Formula, Space group, System, Theory, Remark, Volume [A^3/atom], experiment
Co1 Fe1 Pt2, "Cmmm, #65", -, r²SCAN, -, 13.6, -
As1 Au1 Cu2 Te4, "P-42m, #111", -, PET-MAD-S 1.6 (machine-learned potential), -, 28.2, -
bcc niobium, -, -1% biaxial strain in the (001) plane, optB88-vdW, -, 18.1, unstrained Nb (Im-3m): volume = 18.56 Å³/atom (diffraction)
Cl3 F3 Lu2, "P-6m2, #187", -, PET-MAD-S 1.6 (machine-learned potential), -, 16.2, -
titanium dioxide-II, -, +1% uniaxial strain along [001], Buckingham (force field), -, 10.0, unstrained TiO2 (P42/mnm): volume = 10.39 Å³/atom (diffraction)
ordered SnZr0.5Ti0.5O3, "Amm2, #38", -, MACE-MPA-0+D3(BJ) (machine-learned potential), doubtful: it relaxed to a cell whose proportions differ from the given one's by over 8%, 14.1, -
Mo1 Sn1 Te4, "P2/m, #10", -, optB88-vdW, -, 30.6, -
W2 Zr1, "Fd-3m, #227", +2.4% uniaxial strain along [111], PW91, -, 18.9, unstrained W2 Zr1 (Fd-3m): volume = 18.40 Å³/atom (diffraction)